compound & space group & system & functional & remark & result & measured \\
\hline
In2GaAlO6 & Cm & ε_[010] = +1.6%, uniaxial & HSE06@PBE & - & calculated VBM–CBM gap 3.1 eV & - \\
Mn2PBiS6 & - & sheet & DFT (LDA) & doubtful & work function φ 5.3 eV & - \\
TiHfO$_{4}$ & P$\bar{4}$m2 & - & DFT-r2SCAN & - & formation energy from the elements -3.5 eV per atom & TiHfO4 (orthorhombic alpha-PbO2 type, disordered, Pbcn): formation enthalpy = -2034 kJ/mol (powder, 298 K, oxide-melt solution calorimetry with tabulated oxide enthalpies) \\
In6TeSSe4 & - & ultrathin sheet, in-plane uniaxial ε = +0.8%, ⊥ shortest lattice translation & DFT-PBE & doubtful & conduction band minimum below the vacuum level 4.4 eV & - \\
Ru$_{2}$SrBaO$_{6}$ & Amm2 & - & DFT-PBEsol & - & cell length a 7.467 Å; length of lattice vector b 3.247 Å; unit cell dimension c 10.31 Å; crystallographic density D$_{x}$ 6.947 g cm⁻³; mean nearest-neighbor separation 2.109 Å; minimum first-shell coordination distance d$_{min}$ of Ba 2.651 Å & - \\
InGaSb2N4 & Pm & - & MACE-MPA-0 (machine-learned potential) & - & Hill shear modulus 19.26 GPa; Young's modulus (Voigt–Reuss–Hill average) 50.65 GPa; polycrystalline Poisson's ratio ν (Hill average) 0.315; longitudinal wave speed c$_{L}$ in a polycrystal 3.534 km s⁻¹; v$_{t}$ (polycrystal) 1.837 km s⁻¹; elastic Debye temperature θ$_{D}$ 235.3 K & - \\
ZrSc$_{2}$SrO$_{6}$ & Pmc2$_{1}$ & - & rigid-ion Morse (force field) & - & atomic volume 12 Å³/atom & - \\
CoTa$_{2}$ & I4/mcm & - & LAK & doubtful: it includes the strain energy of another functional's geometry & formation energy from the elements 0.0 eV per atom & - \\